Calculated properties

Crystal  Space group  Case  Method  Remark  Result  measured
CaS₂Sc  P4/mmm  constrained to the CaYS₂ lattice  r2SCAN  -  mean distance to the nearest neighbour 2.792 Å; mean distance from the Sc site to its 6 nearest neighbours 2.793 Å  -
Mn₂OSe  P3m1  external pressure of 1 GPa  r2SCAN  without LO-TO splitting  highest zone-center phonon frequency 455 cm-1  -
HfRu₄V₃  P4/mmm  -  PBEsol  -  transverse speed of sound in a polycrystal 2.683 km/s; elastic Debye temperature 372.5 K  -
MgS₂Zn  R3m  -1.5% (0001) biaxial strain  DSH  -  calculated band gap 4.45 eV  -
AuKSe₂Zn  Cmme  -  r2SCAN+D3(BJ)  -  formation energy -0.80 eV/atom  -
Al₂CuGaIr₂Ti₃  Amm2  -  r2SCAN+D3(BJ)-ATM  -  calculated band gap 0.00 eV  -
BaAu2P2  P21/m  -  PET-OMat-S (machine-learned potential)  without LO-TO splitting  highest zone-center phonon frequency 253 cm-1  -
N₃WY  R3c  -  PBEsol  -  lowest optical phonon at the zone centre (negative if imaginary) 120.8 cm⁻¹; mean electronic relative permittivity 13.23; long-wavelength refractive index (mean over directions) 3.637  -
Mg2CdZn3Te6  P3m1  +2.4% biaxial strain in the (0001) plane, other dimensions held  PBEsol+D3  -  calculated band gap 0.92 eV  -
ZnAlGaSe3Te  P1  -  PBEsol  -  hole mass (harmonic mean over directions) 0.286 m_e; shear modulus (Hill average) 23.85 GPa; Young's modulus (Hill average) 59.68 GPa; highest zone-centre vibration of the computed cell 353.9 cm⁻¹; energy of mixing from ZnAl2Se3Te and ZnGa2Se3Te in the P1 structure 1.460 meV/atom; Poisson's ratio (Hill average) 0.251  -
NO₂ScTi  I2₁2₁2₁  -  PBEsol  -  lowest optical phonon at the zone centre (negative if imaginary) -70.53 cm⁻¹; mean electronic relative permittivity 8.437; long-wavelength refractive index (mean over directions) 2.905  -
AsAuBaSr  F4̄3m  -  EV93  -  hole mass (harmonic mean over directions) 0.240 m_e  -
PbCO2Cl  C2/m  -  PBEsol  -  lowest optical phonon at the zone centre (negative if imaginary) 35.44 cm⁻¹; mean electronic relative permittivity 4.744; long-wavelength refractive index (mean over directions) 2.178  -
BaGa₂Mg₄Pb  P4/mmm  -  vdW-DF3-opt1  -  formation energy -0.29 eV/atom  -
Ag₂I₄Te  I4/m  +1.6% (100) biaxial strain  HSE06  without LO-TO splitting  highest zone-center phonon frequency 130 cm-1  -
FeSi  Pm3̄m  external pressure of 6 GPa  r2SCAN  -  density of states within about 0.2 eV of the Fermi level 0.322 states/eV per atom; mean Fermi velocity 1.686 10⁵ m/s; shear modulus (Hill average) 146.5 GPa; Young's modulus (Hill average) 377.7 GPa; elastic constant C11 536.0 GPa; elastic constant C12 179.4 GPa  FeSi (P213) at ambient pressure: shear modulus 116.5 GPa (ultrasonic interferometry with synchrotron X-rays), Young's modulus 312 GPa (polycrystal, 273 K, flexural resonance)
CGe₂Si₅  R3m  -  LDA  doubtful: it includes the strain energy of another functional's geometry  formation energy 0.26 eV/atom  -
LaSbO4  C2/c  on the lattice of LaBiO4  PBEsol  without LO-TO splitting  highest zone-center phonon frequency 643 cm-1  -
Cl₅F₃Pd₂  Cm  (001) in-plane biaxial strain of -3.6%, no out-of-plane cell relaxation  HSE06  doubtful  calculated band gap 1.19 eV  -
CdMgMn₄Te₆  P3m1  -  SevenNet-0 (machine-learned potential)  not the ground state  formation energy -0.30 eV/atom  -
HgLi₂S₃SiTe  Cm  -  MACE-MPA-0 (machine-learned potential)  -  bulk modulus 31 GPa  -
CsCl-type AlRh  -  +2% strain applied along the [110] axis  AM05  -  volume 13.2 Å³/atom  -
Al3P2Sb  Cm  -  HSE06  -  formation energy -0.52 eV/atom  -
Sc2RuPd  P4/mmm  -  HISS  -  calculated band gap 0.00 eV  -
AsB₂Ga₂Sb₃  R3m  -  PBEsol  -  density of states within about 0.2 eV of the Fermi level 0.088 states/eV per atom  -
MgS  P4₂/mnm  -  BEEF-vdW  without LO-TO splitting  highest zone-center phonon frequency 353 cm-1  MgS (Fm-3m): highest zone-centre phonon 240 cm⁻¹ (infrared spectroscopy)
Pd₄Se  P4̄2₁c  +2.4% strain applied along the [001] axis  PBEsol  -  calculated band gap 0.00 eV  unstrained Pd4Se (P-421c): band gap 0 eV (a metal, no gap)
Cu2Sb-type AlGeMn  -  +1% (110) biaxial strain  r2SCAN  -  strain normal to the (110) plane -0.365 %  -
tetradymite-type Hf₂PTe₂  R3̄m  -  BEEF-vdW  -  bulk modulus 32 GPa  -
AgBSe₂  C2/c  -  PBEsol  -  transverse speed of sound in a polycrystal 1.634 km/s; elastic Debye temperature 196.5 K  -
FH₂Li₃  Immm  -  r2SCAN  without LO-TO splitting  highest zone-center phonon frequency 1043 cm-1  -
Ba₂O₆ScTa  P4/mmm  -  TASK  -  mean electron effective mass 0.65 m_e  -